Simulation summary

At the r2SCAN level, LaSb in I4$_{1}$md shows an average volume per atom of 35.6 Å3/atom. When LaSb (Fm-3m) is measured, the volume is 34.17 Å³/atom (diffraction).